First-principles data

Lu4Ti3O12 (space group R-3) by rev-vdW-DF2 -> harmonic average of the effective mass of holes over crystal directions 0.928 m0
Sb2Se2Te (space group R3m), (0001) biaxial strain, ε = -2% by PET-OMat-S+D3(BJ) (machine-learned potential) -> lowest ω_opt(Γ) (< 0 if imaginary) 48.30 1/cm
AlBN2 (space group P-4m2) by DFT (PBE) -> electron band mass 0.43 m0
mercury indium telluride HgIn2Te4 (space group Aem2) by DFT (PBEsol) -> V/N 34 Å³ per atom [lab value: HgIn2Te4 (I-4): volume = 33.81 Å³/atom (diffraction)]